Simulation summary

Compound	Space group	Functional	Atomic volume [Å3/atom]	expt.
germanium	-	DFT-LDA	22.6	volume 22.64 Å³/atom (298 K, diffraction)
YAuH2O4	Pm	GGA-PBE	11.1	-
rutile tin dioxide	P4₂/mnm, tetragonal	GGA-PBE	12.6	volume 11.92 Å³/atom (diffraction)
Nb₃TaO₈	C2/m, monoclinic	CHGNet 0.3.0 (machine-learned potential)	12.1	-
GeCSi₁₀	Cm, monoclinic	GFN1-xTB (tight binding)	20.2	-
VTaC₂	P4/mmm, tetragonal	GGA-PBEsol	10.0	-
Nb₄Ta₄CP₇	Imm2, orthorhombic	PET-OMat-S (machine-learned potential)	15.6	-
niobium tetrachloride	C2/m, monoclinic	vdW-DF-cx	23.1	volume 24.57 Å³/atom (diffraction)